Simulation summary

Sr2Al3 [Fdd2] | r2SCAN meta-GGA | volume per atom 27.9 Å3/atom
Zr15TaO32 [I222] | r2SCAN meta-GGA | volume per atom 11.3 Å3/atom
Ca3MgTe4 [P4/mmm] | r2SCAN+rVV10 | volume per atom 30.6 Å3/atom
CaAl2Si2 [P-3m1] | r2SCAN meta-GGA | volume per atom 21.0 Å3/atom [experiment: volume = 21.11 Å³/atom (diffraction)]
NdAg6Zn6 [Immm] | r2SCAN meta-GGA | volume per atom 16.9 Å3/atom
SrAcZn2 [Fm-3m] | r2SCAN meta-GGA | volume per atom 29.4 Å3/atom
yttrium thiophosphate [I4_1/acd] | r2SCAN+rVV10 | volume per atom 22.5 Å3/atom [experiment: volume = 22.47 Å³/atom (diffraction)]
VSi15N32 [R-3] | r2SCAN meta-GGA | volume per atom 7.4 Å3/atom
YZrRu2 [P4/mmm] | r2SCAN meta-GGA | volume per atom 18.4 Å3/atom
Zr3Ga3Al [C2/m] | r2SCAN+rVV10 | volume per atom 18.4 Å3/atom
ZnNiMnO4 [Imma] | r2SCAN+U | volume per atom 10.2 Å3/atom
In3Al8Sb12As [P1] | HSEsol | volume per atom 30.2 Å3/atom
CsY3Cu2Te6 [C2/m] | HSE06 hybrid DFT | volume per atom 33.3 Å3/atom
LaAg(CO3)2 [Pmc2_1] | PBE0 | volume per atom 12.6 Å3/atom
Li2HfI6 [R-3] | r2SCAN+D4 | volume per atom 34.8 Å3/atom
Ca7Sn4VSe16 [C2/m] | HSEsol | volume per atom 27.0 Å3/atom
CaHfN2 [R-3m] | r2SCAN meta-GGA | volume per atom 13.0 Å3/atom
Rh2HfSi [Cmcm] | r2SCAN meta-GGA | volume per atom 15.1 Å3/atom
ScZn8In7P8S8 [R3m] | B3LYP | volume per atom 24.1 Å3/atom
SrCa4O5 [C2/m] | r2SCAN meta-GGA | volume per atom 14.4 Å3/atom
Ti5VFe4 [P4/mmm] | r2SCAN meta-GGA | volume per atom 13.3 Å3/atom
CsPbPS4 [Pnma] | r2SCAN meta-GGA | volume per atom 28.9 Å3/atom [experiment: volume = 28.09 Å³/atom (293 K, diffraction)]
PbVO(P2O7) [P2_12_12_1] | r2SCAN+U | volume per atom 12.8 Å3/atom
ZrSnTe [P4/nmm] | r2SCAN meta-GGA | volume per atom 24.6 Å3/atom